Calculated properties

1. BaFe$_{2}$TiO$_{6}$ in R3, +2% uniaxial strain parallel to [0001]: SCAN computed band gap 1.39 eV
2. Ta4AlC3 in P63/mmc, -2.4% biaxial strain in the (0001) plane: GGA-PBEsol density of states within about 0.4 eV of the Fermi level 0.300 states/eV per atom, energy relative to the unstrained cell 24.16 meV/atom, mean in-plane stress, positive in tension -13.16 GPa
3. BiAsSeTe$_{2}$, 2D sheet: GGA-PBE (remark: doubtful) ionization potential 5.19 eV
4. In$_{2}$ZnSnO$_{4}$ in P$\bar{3}$m1: MACE-MPA-0 (machine-learned potential) (remark: doubtful: it relaxed to a cell whose proportions differ from the given one's by over 8%) lowest optical phonon at the zone centre (negative if imaginary) 11.57 cm⁻¹
5. rock-salt AlAs: WC computed band gap 0.00 eV [experiment: AlAs (F-43m): band gap 2.17 eV (298 K)]
6. olivine-type MgAl$_{2}$S$_{4}$, ε$_{biax}$ = +1.5% in the (010) plane: GGA-PBEsol longest distance from S to its first shell of neighbours 2.637 Å, strain normal to the (010) plane -0.987 %
7. BaMnSb$_{2}$ in I4/mmm: GGA-PBEsol (remark: not the ground state) magnetic moment 0.91 μB/atom
8. CeRuPO in P4/nmm, pressure: 20 GPa: GGA-PBE computed band gap 0.00 eV [experiment: CeRuPO (P4/nmm) at ambient pressure: band gap 0 eV (a metal, no gap)]
9. CrFeB$_{2}$ in I4$_{1}$md: revPBE density of states within about 0.2 eV of the Fermi level 0.535 states/eV per atom, spin polarisation near the Fermi level -14.35 %, largest spin moment on one atom 1.615 μB
10. wurtzite ZnTe: GGA-PBE computed smallest direct gap 1.149 eV [experiment: ZnTe (P63mc): band gap 2.3 eV (nanostructure, micro-photoluminescence of single nanowires at room temperature)]
11. Ti$_{2}$Ga$_{2}$SnGe in P4mm, ε$_{biax}$ = -1.2% in the (001) plane: GGA-PBEsol strain normal to the (001) plane 0.666 %
12. WMoS$_{4}$, 2D sheet, isotropic in-plane strain of +4%: GGA-PBE mean distance to the nearest neighbour 2.442 Å, height between the outermost atoms 3.053 Å, shortest distance from W to its first shell of neighbours 2.436 Å, longest distance from W to its first shell of neighbours 2.447 Å
13. Mo3VS7Se in Cm, at 2 GPa: GFN1-xTB (tight binding) volume 16.6 Å³/atom
14. MgSn$_{3}$Cd$_{2}$O$_{6}$ in P4mm, pressure: 4.5 GPa: PBE+D3(BJ) (remark: doubtful: the gap is so narrow that the bands may be inverted) electron effective mass 1.30 m_e
15. VAsF in P3m1: PBE+D2 density of states within about 0.2 eV of the Fermi level 0.611 states/eV per atom
16. BaSrZr$_{2}$O$_{6}$ in P4/mmm, pressure: 12 GPa: rigid-ion Morse (force field) volume 13.8 Å³/atom
17. CdZnSn2O6 in R3, +1.5% uniaxial strain along [0001]: MACE-MPA-0 (machine-learned potential) volume 12.8 Å³/atom
18. SnSi$_{3}$ in R3m: GGA-PBEsol volume 23.3 Å³/atom
19. CuAu-ordered GaInP$_{2}$ in P$\bar{4}$m2, ε$_{biax}$ = +2.4% in the (001) plane: GGA-PBEsol (remark: without LO-TO splitting) highest zone-center phonon 323 cm-1 [experiment: unstrained GaInP2 (alloy, F-43m): highest zone-centre phonon 372 cm⁻¹ (infrared transmission)]
20. 2H-AlP: GGA-PBEsol volume 20.5 Å³/atom
21. HgZn$_{2}$Te$_{3}$ in P3m1: PBE+D4 (remark: doubtful: it includes the strain energy of another functional's geometry) formation energy -0.27 eV/atom
22. NbAg$_{7}$ in Im$\bar{3}$m: PET-MAD-S 1.6 (machine-learned potential) (remark: doubtful: the cell is unstable against strain in DFT) elastic constant C11 85.62 GPa, elastic constant C12 107.9 GPa, elastic constant C44 59.69 GPa
23. WO$_{3}$ in Cmcm, +3.6% uniaxial strain parallel to [001]: r²SCAN volume 14.3 Å³/atom [experiment: unstrained WO3 (P21/c): volume 13.22 Å³/atom (diffraction)]
24. double perovskite LiBa$_{2}$ReO$_{6}$: MACE-MPA-0 (machine-learned potential) volume 14.0 Å³/atom